Calculated properties

Fe₂MnNZn in P4/mmm, #123, +1% equibiaxial strain in (110) by r2SCAN => lattice constant a 3.776 Å, lattice constant c 4.057 Å, density 7.063 g/cm³, mean distance to the nearest neighbour 2.068 Å, strain normal to the (110) plane -0.706 %
N in C2/c, at 4 GPa by rVV10 => lattice constant a 5.549 Å, lattice constant b 3.482 Å, lattice constant c 6.363 Å, density 1.629 g/cm³, mean distance to the nearest neighbour 1.103 Å, shortest distance from N to its first shell of neighbours 1.103 Å [experiment: N2 (solid) at ambient pressure: density = 1.03 g/cm³]
gamma-AlTi by r2SCAN => lattice constant a 2.810 Å, lattice constant c 4.067 Å, density 3.870 g/cm³, mean distance to the nearest neighbour 2.810 Å, mean distance from Al to its 12 nearest neighbours 2.832 Å [experiment: AlTi (tetragonal P4/mmm): a = 2.831, c = 4.067 Å (phase in multiphase Ta-doped Ti-Al alloy, XRD Rietveld refinement); AlTi (γ, L1_0, P4/mmm): density = 3.837 g/cm³]
AcCsSeTe in R3m, #160, uniaxially strained by -1.6% along [0001] by HSE06 => lattice constant a 4.771 Å, lattice constant c 25.65 Å, density 5.582 g/cm³, mean distance to the nearest neighbour 3.344 Å, shortest distance from Te to its first shell of neighbours 3.335 Å, longest distance from Te to its first shell of neighbours 3.335 Å
BeCu₂S₃SeSn in P1, #1, under 20 GPa pressure by HSE06 => lattice constant a 5.065 Å, lattice constant b 5.122 Å, lattice constant c 6.116 Å, density 5.531 g/cm³, mean distance to the nearest neighbour 2.090 Å, shortest distance from S to its first shell of neighbours 1.982 Å
InLiPdTi in F4̄3m, #216 by r2SCAN => lattice constant a 6.334 Å, density 7.215 g/cm³, mean distance to the nearest neighbour 2.743 Å
ordered Mg₀.₅Zn₀.₅O in R3m, #160, +1% equibiaxial strain in (0001) by PBEsol => lattice constant a 3.267 Å, lattice constant c 15.59 Å, density 4.207 g/cm³, mean distance to the nearest neighbour 1.977 Å, shortest distance from Mg to its first shell of neighbours 1.976 Å, longest distance from Mg to its first shell of neighbours 1.981 Å
AlIn₃N₅Sc in R3m, #160 by HSE06 => lattice constant a 3.421 Å, lattice constant c 42.11 Å, density 5.676 g/cm³, mean distance to the nearest neighbour 2.060 Å, shortest distance from Al to its first shell of neighbours 1.875 Å, longest distance from Al to its first shell of neighbours 2.050 Å
ordered Ta₀.₆Nb₀.₄ in I4/mmm, #139 by r2SCAN => lattice constant a 3.307 Å, lattice constant c 16.51 Å, density 13.40 g/cm³, mean distance to the nearest neighbour 2.858 Å
MgRhZr in P4/nmm, #129 by r2SCAN => lattice constant a 3.276 Å, lattice constant c 10.17 Å, density 6.644 g/cm³, mean distance to the nearest neighbour 2.767 Å, mean distance from Mg to its 14 nearest neighbours 3.077 Å
TaVSi2P2 in P4mm by r2SCAN => lattice constant a 3.366 Å, lattice constant c 7.498 Å, density 6.841 g/cm³, mean distance to the nearest neighbour 2.486 Å, mean distance from P to its 4 nearest neighbours 2.561 Å
TiNb2 in Cmcm by r2SCAN => lattice constant a 3.342 Å, lattice constant b 13.09 Å, lattice constant c 4.841 Å, density 7.327 g/cm³, mean distance to the nearest neighbour 2.712 Å
TbRu2B2 in I4/mmm by PBEsol => lattice constant a 3.884 Å, lattice constant c 9.192 Å, density 9.168 g/cm³, mean distance to the nearest neighbour 2.293 Å, shortest distance from Tb to its first shell of neighbours 3.009 Å, longest distance from Tb to its first shell of neighbours 3.133 Å
AsFO in P1̄, #2, under 8 GPa pressure by r²SCAN+D3(BJ) (remark: doubtful) => lattice constant a 3.890 Å, change in volume -21.46 %
yellow-phase CsI₃Pb by PBEsol => lattice constant a 10.42 Å, lattice constant b 4.761 Å, lattice constant c 17.64 Å, density 5.472 g/cm³, mean distance to the nearest neighbour 3.293 Å, mean distance from Cs to its 9 nearest neighbours 3.929 Å [experiment: a = 10.45, b = 4.796, c = 17.76 Å (single crystal, 295 K, single-crystal X-ray diffraction, on the paper's own axes)]
Mg₂SSe₄Zn₃ in Cm, #8 by HSE06 => lattice constant a 21.07 Å, lattice constant b 4.061 Å, lattice constant c 5.757 Å, density 4.152 g/cm³, mean distance to the nearest neighbour 2.446 Å, β of the conventional cell 105.8 °
BeZnTe2 in I-42d by HSE06 => lattice constant a 5.905 Å, lattice constant c 11.67 Å, density 5.380 g/cm³, mean distance to the nearest neighbour 2.501 Å, mean distance from Te to its 4 nearest neighbours 2.551 Å
LuMgNO in P4/mmm, +3% biaxial strain in the (110) plane by r2SCAN => lattice constant a 3.287 Å, lattice constant c 4.598 Å, density 7.670 g/cm³, mean distance to the nearest neighbour 2.272 Å, shortest distance from Mg to its first shell of neighbours 2.272 Å, longest distance from Mg to its first shell of neighbours 2.375 Å
AuIn₃Ni₂ in Cmmm, #65 by r2SCAN => lattice constant a 5.594 Å, lattice constant b 9.065 Å, lattice constant c 4.426 Å, density 9.750 g/cm³, mean distance to the nearest neighbour 2.662 Å
Br₆KNaPb₂ in R3, #146 by r2SCAN => lattice constant a 7.790 Å, lattice constant c 20.60 Å, density 4.399 g/cm³, mean distance to the nearest neighbour 3.030 Å, mean distance from Pb to its 6 nearest neighbours 3.040 Å
Ag₂MgSr₃ in P4/mmm, #123 by r2SCAN => lattice constant a 3.940 Å, lattice constant c 12.35 Å, density 4.357 g/cm³, mean distance to the nearest neighbour 3.418 Å, mean distance from Sr to its 13 nearest neighbours 3.641 Å
B33 ZrNi in Cmcm by PBEsol => lattice constant a 3.259 Å, lattice constant b 9.867 Å, lattice constant c 4.020 Å, density 7.704 g/cm³, mean distance to the nearest neighbour 2.618 Å [experiment: a = 3.262, b = 9.972, c = 4.103 Å (orthorhombic Cmcm, 300 K, powder XRD, on the paper's own axes)]
2H-AlN by r2SCAN => lattice constant a 3.107 Å, lattice constant c 4.979 Å, density 3.271 g/cm³, mean distance to the nearest neighbour 1.888 Å, shortest distance from Al to another atom 1.888 Å [experiment: a = 3.112 Å (wurtzite, 300 K), density = 3.2 g/cm³ (wurtzite, technical-grade ceramic, approximate guide value)]
half-Heusler HfPdSn, under 0.5 GPa pressure by r2SCAN => lattice constant a 6.310 Å, density 10.67 g/cm³, mean distance to the nearest neighbour 2.733 Å, shortest distance from Pd to its first shell of neighbours 2.733 Å, longest distance from Pd to its first shell of neighbours 2.733 Å, change in volume -0.361 % [experiment: HfPdSn (F-43m) at ambient pressure: a = 6.299 Å (diffraction)]